DFT results

* Bi6Ti3TeO18 in P1: r2SCAN bulk modulus 80 GPa
* Zr2Ag in I4/mmm, tetragonal: r2SCAN bulk modulus 108 GPa
* Ba7Bi2SbO2 in I4/mmm: r2SCAN+rVV10 bulk modulus 38 GPa
* SrIr2 in P63/mmc, hexagonal: r2SCAN bulk modulus 162 GPa; vs observed: SrIr2 (cubic Laves phase C15 (MgCu2 type), Fd-3m): bulk modulus 148.7 GPa